PBE predicts that the (110) surface of Ni2MnFe (P4/mmm) (3.7 Å film) (remark: doubtful) has a γ_surf of 1.98 J/m^2.
AM05 predicts that a C-for-N substitution (site 2 of 2) in AlSc2N3 (Immm) (C doping level: 6.67%) has a calculated widest band gap in the vicinity of the Fermi level of 0.266 eV and a calculated HOMO-LUMO gap of 0.000 eV.
PBE0@PBE gives a (110)-cut slab of ZnSe (zinc selenide) (approximately 8 Å thick, with Te on the outermost Se sites) a calculated band gap of 3.28 eV.
PBEsol gives Ge2N2O (Cmc2_1) a heat of formation of -0.65 eV atom⁻¹.
r2SCAN gives a N-for-O substitution (site 4 of 4) in MgZn2O3 (Pmm2) (on 1 of 24 sublattice sites) (remark: doubtful) a calculated widest band gap in the vicinity of the Fermi level of 0.859 eV. When MgZn2O3 (alloy, P63mc) is measured, the band gap is 3.99 eV (film, optical transmission).
rev-vdW-DF2 gives a 2D sheet of ordered GeS0.5Se0.5 (P2_1/m) (2-layer) an electron affinity (EA) of 3.67 eV.
LDA predicts that A15 Nb3In has a DOS near EF (about ±0.4 eV) of 1.348 states/eV per atom.
LDA predicts that the (1 1 1) face of cuprite (cuprous oxide) (9.8 Å thin film) has an ionization potential of 4.83 eV. Experimentally, it has an ionisation energy of 5.54 eV (cuprite, simple cubic, (111) face, 300 K, photoemission with 6 eV laser light).
PBE+D4 predicts that Mg4AgAu3 (Im-3m) has a bulk modulus K of 84 GPa.
LDA gives Mg3ZnGe4O12 (C2) (remark: doubtful: it includes the strain energy of another functional's geometry) a heat of formation of -2.29 eV atom⁻¹.
PBE predicts that the (1 0 0) face of ordered Sn0.5Si0.5 (Pmma) (H-passivated thin film, t = 10.5 Å) has a centre-to-centre vertical distance between the film's highest and lowest atoms other than hydrogen of 8.637 Å and a smallest separation between two non-hydrogen atoms of 2.369 Å.
PBE predicts that Cu2BiSbS4 (Pmn21) (remark: doubtful: it includes the strain energy of another functional's geometry) has a heat of formation of -0.25 eV atom⁻¹.
PBE gives NiPtCo2O4 (P2/m) a cell length a of 4.888 Å, a unit-cell parameter b of 2.835 Å, a unit-cell edge length c of 6.066 Å, a density ρ of 8.937 g/cc, a mean nearest-neighbour distance of 1.899 Å and an average distance between Ni and its 2 nearest neighbours of 1.894 Å.
HSE06@PBE gives the (1 1 0) face of NaCl-type cesium iodide (13.9 Å thin film) a calculated Eg^dir of 4.290 eV. As measured, bulk CsI (Pm-3m) has a band gap of 6.2 eV.
MS2 gives the (1 0 0) face of LaSbTe (P4/nmm) (10.9 Å thin film) a workfunction of 4.35 eV.
PBE predicts that In substituting for Pb (next to 6 Se) in Pb4Se3S (Pm-3m) (1 in 16) (remark: doubtful) has a net magnetic moment of the simulation cell (spin only) of 0.001 μ_B and a maximum atom-resolved spin moment of 0.000 μ_B.